Computed values

compound & symmetry & case & functional & remark & magnetization M [μ_B/atom] & experiment \\
\hline
Ru3Co2Ni2 & Cm & (010) surface, 6.4 Å film & HISS & doubtful: the run may have ended in a false, metastable or unconverged electronic or spin state & 1.67 & - \\
CoNiRh$_{8}$ & No. 10 & - & WC & - & 0.27 & - \\
tetragonal Heusler CoRh$_{2}$Sb & - & - & SCAN+rVV10 & - & 0.56 & saturation moment per atom 0.65 μB (tetragonal D0_22 Heusler, single crystal, 2 K, magnetometry) \\
CoGaGe & P4/nmm & (100) surface, 11.8 Å film & PBEsol & - & 0.02 & - \\
Co$_{4}$Ge$_{6}$Mn & No. 121 & (001) surface, film 4.3 angstroms in thickness & HSE06 & - & 0.76 & - \\
Zr2MnRh & P4/mmm & (110) surface, 11.3 Å film & HISS & doubtful: the run may have ended in a false, metastable or unconverged electronic or spin state & 0.29 & - \\
CoNi$_{3}$ & No. 166 & (11$\bar{2}$0) surface, film 3.7 angstroms in thickness & HSE06 & - & 1.17 & - \\
FeZn$_{2}$ & No. 139 & - & rMS-RPBEl & - & 0.82 & - \\
Co4Ni & - & (110) film, about 8 Å thick ({210} on the underlying cubic axes), with Fe for the outermost Co & PBEsol & - & 1.71 & - \\
Cl$_{6}$HOs & No. 12 & - & rev-vdW-DF2 & - & 0.36 & - \\
WTi3O8 & Immm & (001) surface, 10.0 Å film & HSE06 & - & 0.11 & - \\
Cl$_{2}$Co$_{2}$O$_{4}$Sr$_{3}$ & - & (101) slab, ca. 8 Å thick, outermost cobalt exchanged for manganese & PBEsol & - & 0.60 & - \\
Co$_{2}$Fe$_{5}$Ni$_{5}$ & No. 12 & - & r2SCAN & - & 1.75 & - \\
Fe$_{3}$Mn$_{2}$Ni$_{3}$Pt$_{2}$ & No. 99 & - & HSE06 & not the ground state & 2.14 & - \\
F$_{6}$RbRu & No. 166 & (11$\bar{2}$0) surface, film 7.8 angstroms in thickness & r2SCAN & - & 0.38 & - \\
CaCoGe$_{2}$Mn & No. 119 & - & GAM & - & 0.53 & - \\
Fe$_{5}$Ni & No. 12 & - & r2SCAN & not the ground state & 2.26 & - \\
CrPd2Au6 & C2/m & (100) surface, 11.5 Å film & PBEsol & not the ground state & 0.45 & - \\
GeMnTa & No. 189 & (10$\bar{1}$0) surface, film 5.6 angstroms in thickness & HSE06 & doubtful: the result may owe much to the strain of another method's geometry & 0.74 & - \\
Se$_{4}$V$_{3}$ & No. 12 & (010) surface, film 8.3 angstroms in thickness & LDA & not the ground state; doubtful & 0.58 & - \\
GdNbO$_{4}$ & No. 15 & (010) surface, film 16.5 angstroms in thickness & HSE06 & - & 1.17 & - \\
Cu$_{2}$FeNi & No. 99 & (110) surface, film 7.1 angstroms in thickness & LDA & - & 0.79 & - \\
AgBiNi$_{5}$Pd & No. 38 & - & r2SCAN+rVV10 & - & 0.25 & - \\
La$_{2}$Mn$_{2}$O$_{3}$Se$_{2}$ & No. 139 & (100) surface, film 8.1 angstroms in thickness & PBEsol & not the ground state & 0.81 & - \\
FeNi$_{3}$ & No. 123 & - & LDA & - & 1.14 & FeNi3 (Cu3Au type, Pm-3m): saturation moment per atom 1.2 μB (ordered, approximate) \\
INpO & No. 129 & 2D slab, 3-layer & LDA+U & - & 1.33 & - \\
Fe2Pd8Sb & C2/m & - & r2SCAN & - & 0.75 & - \\
corundum-type O$_{3}$V$_{2}$ & - & - & HSE06 & - & 0.80 & - \\
AlCo$_{6}$Fe$_{5}$ & - & (001) slab, ~12 Å slab cut parallel to {110} of the cubic parent structure, with Cu occupying the outermost Co sites & PBEsol & - & 1.61 & - \\
CoIr$_{2}$ & - & (110) slab, ~9 Å slab cut parallel to {100} of the cubic parent structure, with Rh occupying the outermost Co sites & rev-vdW-DF2 & - & 0.20 & - \\
CoNi2 & P-3m1 & - & PBEsol+SOC & - & 0.99 & - \\
Co$_{2}$Fe$_{6}$N & No. 139 & (101) surface, film 16.5 angstroms in thickness & PBEsol & - & 1.92 & - \\